Simulation summary

HSE06 hybrid DFT gives TaHf₃CN₃ [Immm] a calculated bandgap energy of 0.00 eV.
DD-r2SCANH predicts that CuCsO₂ [Cmcm] has a calculated bandgap energy of 4.31 eV.
HSE06 hybrid DFT gives GaAl₂In₂P₄As [Imm2] a calculated bandgap energy of 2.04 eV.
HSE06 hybrid DFT gives AlSrNaF₆ [P312] (remark: doubtful: two programs disagree under PBEsol) a calculated bandgap energy of 9.12 eV.
vdW-DF3-opt1 predicts that Ca₄O₃S [I4̄2m] (under an applied pressure of 12 GPa) has a calculated bandgap energy of 3.50 eV.
HSE06 hybrid DFT predicts that ZrSc₂CaO₆ [R3] has a calculated bandgap energy of 6.14 eV.
HSE06 hybrid DFT predicts that Tl₄SbBi₃ [P4̄3m] has a calculated bandgap energy of 0.00 eV.
r2SCAN meta-GGA gives ZrMoHfCN₂ [Cmcm] a calculated bandgap energy of 0.00 eV.
HSE06 hybrid DFT predicts that Sn₂AgMg [P4/mmm] has a calculated bandgap energy of 0.00 eV.
HSE06 hybrid DFT gives Mg₅Cd₃S₆Se₂ [P3m1] a calculated bandgap energy of 2.24 eV.
HSE12 gives Pd5SiP [P4/mmm] a calculated bandgap energy of 0.00 eV.
r2SCAN0 predicts that CaHgI2 [R-3m] (+1.5% biaxial strain in the (11-20) plane) has a calculated bandgap energy of 5.14 eV.
HSE06 hybrid DFT gives Zn₂NaKP₂ [P4mm] (in the RbNaZn₂P₂ lattice) a calculated bandgap energy of 1.14 eV.
r2SCAN+SOC gives CuAlSeTe [Cc] a calculated bandgap energy of 1.45 eV.
evGW0@r2SCAN predicts that orthorhombic antimony(III) selenide (-3% biaxial strain parallel to (010), zero out-of-plane strain) has a calculated bandgap energy of 1.27 eV. In experiments on unstrained Sb2Se3 (Pnma), the band gap is 1.15 eV.
AK13 predicts that cadmium carbodiimide [R3̄m] (+1.2% [112̄0]/[11̄00] shear strain) has a calculated bandgap energy of 2.98 eV.
DFT (PBEsol) gives SnZn₂SiAs₂P₂ [P1] a calculated bandgap energy of 0.95 eV.
evGW0@r2SCAN gives SnCaSrO₄ [Pmc2₁] a calculated bandgap energy of 4.70 eV.
r2SCAN+rVV10 predicts that AuMgBa [P4/nmm] has a calculated bandgap energy of 0.00 eV.
DFT-LDA gives Ca₄Te₃O [Pm3̄m] a calculated bandgap energy of 1.41 eV.
r2SCAN+SOC gives Al₆Cu [C2/m] a calculated bandgap energy of 0.00 eV.
HSE06 hybrid DFT gives Cu₅Pd₃ [Cmmm] (under uniaxial strain of +0.8% in the [001] direction) a calculated bandgap energy of 0.00 eV.
HSE06 hybrid DFT predicts that Cu₄NiRu [P4/mmm] has a calculated bandgap energy of 0.00 eV.
DFT (PBEsol) gives MoTaSi₄C₆ [P3m1] a calculated bandgap energy of 0.00 eV.
HSE06 hybrid DFT gives Ga₃Mg₅Sr₂ [Amm2] a calculated bandgap energy of 0.00 eV.
HISS gives Hf2Ge [I4/mcm] (-1% biaxial strain in the (001) plane) a calculated bandgap energy of 0.00 eV. When unstrained Hf2Ge (I4/mcm) is measured, the band gap is 0 eV (metallic, no gap).
r2SCAN0 gives chalcopyrite copper indium selenide [I4̄2d] (biaxially strained by +0.8% in the (110) plane) a calculated bandgap energy of 1.71 eV. Experimentally, unstrained CuInSe2 (I-42d) has a band gap of 1.0 eV.
GW (G0W0@PBE) predicts that cubic aluminium nitride [F4̄3m] has a calculated bandgap energy of 4.65 eV. Measurements on it find a band gap of 5.34 eV (zinc blende, indirect).
HSE06 hybrid DFT gives Pd4S [P-421c] (+2% uniaxial strain along [110]) a calculated bandgap energy of 0.00 eV.
HSE06 hybrid DFT predicts that InPd₂F₈ [C2/m] (under uniaxial strain of +0.5% in the [010] direction) has a calculated bandgap energy of 0.00 eV.
r2SCAN meta-GGA gives Ag₄ZrSc [P4/mmm] a calculated bandgap energy of 0.00 eV.
r2SCAN meta-GGA gives Al8P5Sb3 [Pm] (+1.5% biaxial strain in the (010) plane) a calculated bandgap energy of 0.69 eV.